First-principles data

Lu3LiO5 (space group No. 5) (site: Lu1) was studied in an estimate of Eu²⁺'s light (r²SCAN+U ΔSCF and a learned potential's force constants, scaled to measurement), where its estimated energy of Eu²⁺'s 5d-4f emission equals 1.76 eV.
Within an estimate of Eu²⁺'s light (r²SCAN+U ΔSCF and a learned potential's force constants, scaled to measurement), double perovskite barium indium tantalate is found to have an estimated energy of Eu²⁺'s 5d-4f emission of 3.14 eV.